{"formula": "LaScSi2O7", "sg": "C2, No. 5", "xc": "PBEsol", "volumetric mass density [g/cc]": 4.197, "average distance from each atom to its closest neighbor [Å]": 1.736, "length of lattice vector a [Å]": 6.916, "lattice parameter b [Å]": 8.767, "c-axis lattice parameter [Å]": 4.668, "conventional unit-cell parameter β [degrees]": 100.2}
{"formula": "NaW3O9", "sg": "P6/mmm", "xc": "PBEsol", "volume [Å³ per atom]": 13.8}
{"formula": "ordered ZnS0.5Se0.5", "sg": "P3m1, No. 156", "case": "(0001) in-plane biaxial strain of +3%", "xc": "Stillinger-Weber (force field)", "strain energy per atom [meV/atom]": 15.54, "mean in-plane normal stress in the tension-positive convention [GPa]": 3.839}
{"formula": "ordered Cd0.5Zn0.5Te", "sg": "P3m1, No. 156", "case": "(0001) in-plane biaxial strain of -1.6%", "xc": "PBE", "volume [Å³ per atom]": 32.1}
{"formula": "Nb2Zr2HfN5", "sg": "R3m, No. 160", "case": "(0001) in-plane biaxial strain of -0.8%", "xc": "MACE-MPA-0 (machine-learned potential)", "volume [Å³ per atom]": 11.5}
{"formula": "GaInSSe", "case": "2D slab", "xc": "PBE", "remark": "doubtful", "ionization potential (IP) [eV]": 6.03}
{"formula": "Sr2RbAsI2", "sg": "P-6m2, No. 187", "xc": "PBEsol", "minimum optical phonon frequency ω_min at the Γ point (imaginary modes negative) [cm-1]": 42.23}
{"formula": "alpha-Ti", "observed": "volume 17.66 Å³/atom (diffraction)", "xc": "PBE", "volume [Å³ per atom]": 17.3}